Calculations on NaScO2 in R-3m with DFT (r2SCAN) yield a volume per atom of 14.1 Å³/atom. In experiments on it, the volume is 11.77 Å³/atom (diffraction).